First-principles data

[r2SCAN] H3NO6Sr2 (space group P-62m): lattice constant a = 6.597 Å, lattice constant c = 3.555 Å, density = 3.572 g/cm³, mean distance to the nearest neighbour = 1.336 Å [experimental value: a = 6.604, c = 3.558 Å (single crystal, single-crystal X-ray diffraction)]
[PBE] La2MgO4 (space group I4/mmm), +0.8% (001) biaxial strain: mean electron effective mass = 0.64 electron masses
[PBEsol] Ca3H3P (space group Pm-3m): hole mass (harmonic mean over directions) = 1.716 m_e
[HSE06@PBE] BaO12Sb4Sr (space group P2/m), +2.25% strain applied along the [100] axis: computed smallest direct gap = 4.559 eV
[LDA] AsGa3P2 (space group P3m1), with the lattice vectors of Al3P2As: computed smallest direct gap = 1.115 eV
[PBE0] HfO8Sn3 (space group Pm), with the lattice vectors of HfTi3O8: computed smallest direct gap = 4.762 eV
[PBE] Ga5AlN6 (space group P3m1): computed smallest direct gap = 2.180 eV
[PBEsol] Hg2S3Sn (space group P-3m1): bulk modulus = 75 GPa
[rev-vdW-DF2] PPb, two-dimensional structure: ionization potential = 5.5 eV
[PBE+D3(BJ)] Au2Cu2InSn (space group I4mm), under +2.25% shear between [110] and [001]: density of states within about 0.2 eV of the Fermi level = 0.306 states/eV per atom
[PBE] O2Ti (space group C2221): computed smallest direct gap = 3.286 eV [experimental value: O2Ti (anatase, I41/amd): smallest direct gap = 3.98 eV (experiment quoted from earlier work)]
[PBE] Ga4InP5 (space group I-4) (remark: doubtful): mean electron effective mass = 0.11 electron masses
[HSE06@PBE] BrIO6Rb2 (space group Cm), with the lattice vectors of Cs2O6IBr: computed band gap = 4.6 eV
[PBE+U] TiBiFe2O6 (space group R3), -2.4% uniaxial strain along [0001], other dimensions held: net magnetic moment = 0.1 μB per atom
[PBEsol] SbInSe2Te, sheet, +0.5% biaxial strain in its plane (remark: doubtful): ionization potential = 5.2 eV
[MACE-MPA-0 (machine-learned potential)] NbO6Sr2Zr (space group P4/m): formation energy = -3.1 eV per atom